Formula, Symmetry, System, Theory, Average volume per atom [A^3/atom], measured
KSrI3, Cmcm, at 2 GPa, DFT-r2SCAN, 39.9, -
9R-zinc sulfide, -, -, DFT-PBEsol, 19.2, ZnS (P63mc): volume 19.81 Å³/atom (diffraction)
monoclinic MgZn5S2Se4, Cm, -, DFT-r2SCAN, 22.2, -
tetragonal yttrium oxybromide (YOBr), P4/nmm, -, PET-MAD-S 1.6 (machine-learned potential), 20.6, -
monoclinic Mg4S2SeTe, Cm, -, HISS, 25.9, -
orthorhombic Ca2PF, Pmmn, -, rVV10, 21.3, -
tetragonal ordered Ga0.2Al0.8P, I-4, "(001) biaxial strain, ε = -0.8%", PET-OMAD-S+D3(BJ) (machine-learned potential), 19.7, -
tetragonal Fe2CoMn2Ni, P4mm, -, MACE-MPA-0 (machine-learned potential), 10.9, -